Calculated properties

Crystal & Symmetry & Case & Method & Remark & Result & measured \\
\hline
Ba2IrO4 & P4/mmm & neutral Ba vacancy, 28-atom cell, from the pure elements & r2SCAN+D3(BJ)-ATM & not the ground state; doubtful: it includes the strain energy of another functional's geometry & defect formation enthalpy ΔH$_{f}$ 6.77 eV & - \\
triclinic cupric tungstate & #2 & tantalum substituting for copper, substituted fraction x = 1/4 & PBEsol & not the ground state & a-axis lattice constant 4.678 Å; unit-cell parameter b 4.948 Å; c lattice constant 5.770 Å; ⟨d$_{NN}$⟩ (dopant site, 4-fold coordination) 1.975 Å; lattice volume change on a per-atom basis 0.649 % & - \\
Sr-Zn-Ga compound Sr$_{2}$ZnGa$_{2}$ & #12 & neutral gallium monovacancy (9-fold site), supercell of 30 atoms & r2SCAN & - & largest atomic shift in the host crystal 0.207 Å & - \\
Sr2MgZn & - & (110) film, about 14 Å thick (on the ordered crystal's own axes), with Hg for the outermost Zn & PBEsol & - & work function 2.82 eV & - \\
CrB-type yttrium monosilicide & - & platinum substituting for yttrium, 25% Pt doping & r2SCAN & - & a-axis lattice constant 4.418 Å; unit-cell parameter b 10.28 Å; c lattice constant 3.786 Å; ⟨d$_{NN}$⟩ (dopant site, 7-fold coordination) 2.840 Å; lattice volume change on a per-atom basis -1.991 % & - \\
Pb$_{4}$At$_{7}$I & #8 & - & r2SCAN+rVV10 & - & density ρ 7.575 g/cc; mean distance to the closest neighbouring atom 3.295 Å; a-axis lattice constant 30.08 Å; unit-cell parameter b 4.601 Å; c lattice constant 7.969 Å; β angle of the conventional unit cell 105.4 degrees & - \\
K4Li3AgSe4 & I-42m & - & PBEsol & - & density ρ 3.434 g/cc; mean distance to the closest neighbouring atom 2.859 Å; a-axis lattice constant 6.290 Å; c lattice constant 14.69 Å; average distance between Ag and its 4 nearest neighbours 2.712 Å; average distance between Li and its 4 nearest neighbours 2.646 Å & - \\
Mg4Sc5Ni & P4/mmm & Cd substituting for Mg (site 1 of 2), 25% Cd & PBEsol & - & a-axis lattice constant 3.195 Å; c lattice constant 20.56 Å; ⟨d$_{NN}$⟩ (dopant site, 12-fold coordination) 3.096 Å; lattice volume change on a per-atom basis -1.413 % & - \\
Y-Ni-In compound YNiIn$_{2}$ & #63 & zinc substituting for nickel, substituted fraction x = 1/8 & TM & - & N(E) within ~0.4 eV of E$_{F}$ 0.421 states/eV per atom & - \\
TaSe2 & P-6m2 & O substituting for Se (site 3 of 4), 3.12% O & OFR2 & doubtful: the cells may differ in a second way, such as a distortion that only some of them made, so their differences needn't come from the stated change & N(E) within ~0.4 eV of E$_{F}$ 0.625 states/eV per atom & - \\
B2 MnNi & #221 & - & PBEsol & - & V/N 11.8 Å^3/atom & volume = 13.23 Å³/atom (diffraction) \\
tetragonal WO3 & P4/ncc & (101) surface, 6.6 Å film & HSE06 & - & electron affinity χ 5.98 eV & WO3 (P21/c): electron affinity = 6.4 eV \\
SrUO$_{4}$ (strontium monouranate) & #166 & (11$\bar{2}$0) surface plane, 5.8 Å thick & HSE06 & - & electron affinity χ 2.10 eV & - \\
BaAl$_{2}$Ga$_{2}$O$_{7}$ (barium aluminum gallium oxide) & #176 & - & MACE-MPA-0 (machine-learned potential) & - & elastic modulus C$_{44}$ 67.24 GPa; highest Γ-point phonon frequency of the simulation cell 859.4 1/cm; enthalpy of mixing ΔH$_{mix}$ from the P63/m end members BaGa$_{4}$O$_{7}$ and BaAl$_{4}$O$_{7}$ 20.25 meV/atom; Poisson's ratio (Hill) 0.293; isotropic aggregate V$_{P}$ 6.891 km s⁻¹; transverse elastic wave velocity in the polycrystal 3.731 km s⁻¹ & - \\
Pb2SSe & Pmn21 & (100) surface, 4.3 Å film & PBEsol & - & surface energy γ 0.25 J/m² & - \\
Al2B5N7 & Cm & Cd substituting for Al, 1 in 6 & r2SCAN+rVV10 & - & total magnetic moment per cell 1 μB; largest on-site spin moment 0.163 μB & - \\
CuMg$_{2}$As$_{2}$O$_{8}$ & #2 & neutral oxygen monovacancy (site 1 of 4), supercell of 26 atoms & HSE06 & doubtful & theoretical max. energy gap near E$_{F}$ 3.104 eV & - \\
Fe-Co-Ni-Pt compound FeCoNi$_{3}$Pt$_{3}$ & #12 & - & PBEsol+SOC & - & total magnetic moment per atom 1.00 μ_B/atom & - \\
YLuSc2InN5 & C2 & - & PBEsol & - & V/N 12.5 Å^3/atom & - \\
SrPdZnGa2 & I-4m2 & (100) surface, 8.7 Å film & HSE06 & - & work function 3.59 eV & - \\
TiSe2 & - & (001) film, about 8 Å thick, with Te for the outermost Se & PBEsol & - & work function 4.97 eV & - \\
MgVO$_{3}$ (magnesium vanadium oxide) & #63 & - & HLE16 & - & largest on-site spin moment 1.348 μB & - \\
TaRb$_{2}$F$_{2}$Br$_{4}$ & #12 & chlorine substituting for bromine (site 2 of 2), substituted fraction x = 1/16 & r2SCAN & - & ΔE$_{sub}$ -0.41 eV & - \\
SrHOI & C2/m & La substituting for Sr, 1 in 8 & r2SCAN+D3(BJ) & - & theoretical max. energy gap near E$_{F}$ 4.342 eV; theoretical ε(lowest unoccupied) − ε(highest occupied) 0.163 eV & - \\
Fe-Co-Pd compound FeCo$_{5}$Pd & #160 & (11$\bar{2}$0) surface plane, 6.3 Å thick & r2SCAN & doubtful: it includes the strain energy of another functional's geometry & surface energy γ 2.12 J/m² & - \\
WMoS2Te2 & Pm & sheet, 1 layer & HSE06+D3(BJ) & doubtful & ionisation energy 6.21 eV & - \\
Ca$_{4}$GeS$_{5}$ & #79 & - & r2SCAN & - & V/N 22.9 Å^3/atom & - \\
ScTi2N2 & Immm & (100) surface, 9.3 Å film & LDA & - & N(E) within ~0.2 eV of E$_{F}$ 0.791 states/eV per atom & - \\
Rh-Cu compound Rh$_{4}$Cu & #87 & (110) surface plane, 12.6 Å thick & HSE06 & - & N(E) within ~0.2 eV of E$_{F}$ 0.849 states/eV per atom & - \\
Cu2CdSiS4 & I-42m & (100) surface, 5.4 Å film & HSE06 & - & theoretical minimum direct energy gap 1.970 eV & bulk Cu2CdSiS4 (orthorhombic, Pmn21): band gap = 2.45 eV \\
K$_{2}$Mn$_{3}$S$_{4}$ (potassium manganese sulfide) & #13 & neutral hydrogen at an interstitial site, supercell of 36 atoms & r2SCAN & not the ground state & total magnetic moment per cell 59 μB; largest on-site spin moment 4.394 μB & - \\
Fe-Co-Ni-Pt compound Fe$_{4}$Co$_{3}$NiPt$_{4}$ & #44 & - & PBEsol & - & heat of formation -0.09 eV atom⁻¹ & - \\